Computed values

BiCu2 (P63/mmc) was studied in DFT (PBEsol), where its energy of formation equals 0.35 eV/atom.

Mn2FeAs (F-43m) was studied in PET-OMat-S (machine-learned potential), where its energy of formation equals -0.09 eV/atom.

Co2RuNi2Al5 (P4mm) (-1.5% uniaxial strain along [001]) was studied in DFT (PBEsol), where its net moment equals 0.02 μB/atom.

Al2Ti6Ni3Ir (P3m1) was studied in AM05, where its net moment equals 0.00 μB/atom.

Within rVV10, C6H2B2Cl2Se4 (P-1) (under biaxial strain of -3% in the (001) plane) is found to have an energy relative to the unstrained cell of 1.311 meV/atom and a mean in-plane stress, positive in tension of -0.392 GPa.

Within BLYP+D3(BJ), SeO2Cl2 (Fdd2) (pressure: 8 GPa) (remark: doubtful: it relaxed to a cell whose proportions differ from the given one's by over 8%) is found to have a calculated band gap of 0.66 eV.

Within HSE06+D3, C6H14S5 (C2) (pressure: 3 GPa) is found to have a density of 1.669 g/cm³, a mean distance to the nearest neighbour of 1.202 Å and a mean distance from the S site to its first shell of neighbours of 1.344 Å.

Within WC, Rh3MoTi4 (P4/mmm) (remark: doubtful: it includes the strain energy of another functional's geometry) is found to have an energy of formation of -0.66 eV/atom.

Within MGGAC, pyrite-type GeN2 (Pa-3) is found to have a calculated band gap of 3.53 eV.

Within DFT (PBEsol), GaCu4 (I-42m) is found to have an energy of formation of 0.22 eV/atom.

Within DFT-LDA, Ti6CSe2 (C2/m) (-1.2% biaxial strain in the (001) plane) is found to have a density of states within about 0.2 eV of the Fermi level of 0.707 states/eV per atom.

A sheet of MoSeTe was studied in DFT (PBEsol), where its calculated smallest direct gap equals 1.410 eV.

Within DFT-LDA, VAu3 (I4/mmm) (remark: not the ground state) is found to have a density of states within about 0.2 eV of the Fermi level of 1.214 states/eV per atom, a mean Fermi velocity of 1.982 10⁵ m/s, a spin polarisation near the Fermi level of 56.07 % and a largest spin moment on one atom of 1.845 μB.

Within MACE-MPA-0 (machine-learned potential), RuCr3Nb2Mn2 (Pmmm) is found to have an energy of formation of 0.04 eV/atom.

Within HISS, ReFeRhGe (F-43m) is found to have a density of states within about 0.2 eV of the Fermi level of 0.388 states/eV per atom, a spin polarisation near the Fermi level of 37.79 % and a largest spin moment on one atom of 2.456 μB.

Within r2SCAN+rVV10, Ti3Te4 (R-3m) is found to have a density of 6.011 g/cm³, a mean distance to the nearest neighbour of 2.717 Å, a lattice constant a of 3.711 Å, a lattice constant c of 45.43 Å and a mean distance from the Ti site to its 6 nearest neighbours of 2.818 Å.

Mg2CdZn2Se5 (I-4m2) (on the lattice of Mg2CdZn2S5) was studied in SevenNet-0 (machine-learned potential), where its shear modulus (Hill average) equals 11.34 GPa, its Young's modulus (Hill average) equals 32.68 GPa, its elastic constant C11 equals 115.0 GPa, its elastic constant C12 equals 72.72 GPa, its elastic constant C13 equals 87.51 GPa and its elastic constant C33 equals 99.27 GPa.

Within r2SCAN meta-GGA, AgSbO (Pnma) is found to have an elastic Debye temperature of 114.0 K.

An ultrathin sheet of ScSbSe3 (biaxially strained in plane by +0.8%) was studied in DFT-LDA (remark: doubtful), where its ionization energy equals 6.49 eV.

As measured, Sb2Te3 (R-3m) has a shear modulus of 18 GPa (polycrystal, 300 K, resonant ultrasound) and a Young's modulus of 45 GPa (polycrystal, 300 K, resonant ultrasound). antimony telluride (R-3c) was studied in PET-OMAD-S (machine-learned potential) (remark: doubtful: the cell is unstable against strain in DFT), where its shear modulus (Hill average) equals 8.91 GPa, its Young's modulus (Hill average) equals 24.75 GPa, its elastic constant C11 equals 44.20 GPa, its elastic constant C12 equals 29.19 GPa, its elastic constant C13 equals 34.69 GPa and its elastic constant C33 equals 55.02 GPa.

VNbMgO6 (Cm) was studied in MVS (remark: doubtful), where its mean electron mass equals 2.88 m_e.

YZnPb (P63/mmc) (-1.5% biaxial strain in the (11-20) plane) was studied in r2SCAN meta-GGA, where its volume equals 23.6 Å³/atom.

In2PdIr2MnTi2 (P-4m2) was studied in PET-OMat-S (machine-learned potential), where its bulk modulus equals 170 GPa.

Ta2Si (I4/mcm) (+2.4% uniaxial strain along [110]) was studied in MACE-MPA-0 (machine-learned potential), where its volume equals 16.3 Å³/atom.